Calculated properties

Zn2Mo3O8 (P63mc, No. 186) / optB86b-vdW / formation energy from the elements -1.96 eV per atom
MnPSe3 (R-3, No. 148) / rev-vdW-DF2 / formation energy from the elements -0.24 eV per atom
AgInTe2 (I-42d) / PBE+D3 / formation energy from the elements -0.18 eV per atom; vs experiment: formation enthalpy -123 kJ/mol
ilmenite FeTiO3 (R-3) / r2SCAN+D4 / formation energy from the elements -2.60 eV per atom; vs experiment: formation enthalpy -1233.3 kJ/mol (ilmenite, 298 K)
GdAl2 (Fd-3m, No. 227) / DFT (r2SCAN) / formation energy from the elements -0.57 eV per atom
Na2Zn3(SeO3)4 (C2/c) / DFT-LDA / formation energy from the elements -1.43 eV per atom
CdMoTeO6 (P-421m, No. 113) / MS2 / formation energy from the elements -1.53 eV per atom
PtTe (R-3m, No. 166) / r2SCAN+D4 / formation energy from the elements -0.38 eV per atom
WOCl4 (I4) / DFT (r2SCAN) / formation energy from the elements -1.39 eV per atom; vs experiment: formation enthalpy -671 kJ/mol (298 K)
Ba2GdInSe5 (Cmc21, No. 36) / DFT (r2SCAN) / formation energy from the elements -1.90 eV per atom
fluorite-type SrCl2 / vdW-DF-cx / formation energy from the elements -2.70 eV per atom; vs experiment: formation enthalpy -828.9 kJ/mol (cubic, 298 K)
monoclinic KYbW2O8 / r2SCAN+D4 / formation energy from the elements -2.70 eV per atom
argyrodite-type Ag7AsS6 / DFT-LDA / formation energy from the elements -0.07 eV per atom; vs experiment: formation enthalpy -201 kJ/mol (by electromotive force measurements)
AlN (F-43m, No. 216) / HSEsol / formation energy from the elements -1.57 eV per atom; vs experiment: AlN (P63mc): formation enthalpy -76.1 kcal/mol (298 K, dissociation pressure)
tetragonal scheelite BiVO4 / HSE06, corrected for spin-orbit coupling / formation energy from the elements -1.85 eV per atom
CaMgSi (Pnma, No. 62) / AM05 / formation energy from the elements -0.43 eV per atom
zinc-blende GaAs (F-43m) / AM05 / formation energy from the elements -0.33 eV per atom; vs experiment: formation enthalpy -71 kJ/mol (298 K)
CuCrO2 (R-3m, No. 166) / HSEsol / formation energy from the elements -1.77 eV per atom; vs experiment: formation enthalpy -670.8 kJ/mol (delafossite 3R, powder, 298 K, third-law analysis of literature emf data with measured heat capacity)
MgZn2-type GdRu2 / B3LYP / formation energy from the elements -0.37 eV per atom; vs experiment: formation enthalpy -65.1 kJ/mol, or -0.2249 eV/atom (powder, direct synthesis calorimetry)
Nb3Se5Cl7 (P21/m, No. 11) / r2SCAN+D3 / formation energy from the elements -1.22 eV per atom
KEuSiS4 (P21, No. 4) / PBE+D3 / formation energy from the elements -1.36 eV per atom
CsYZnSe3 (Cmcm, No. 63) / DFT (PBE) / formation energy from the elements -1.44 eV per atom
chalcopyrite ZnSiAs2 / r2SCAN+D4 / formation energy from the elements -0.28 eV per atom; vs experiment: formation enthalpy -92.9 kJ/mol, or -0.241 eV/atom
cubic BaF2 (Fm-3m, No. 225) / rev-vdW-DF2 / formation energy from the elements -4.03 eV per atom; vs experiment: formation enthalpy -1207.1 kJ/mol (298 K)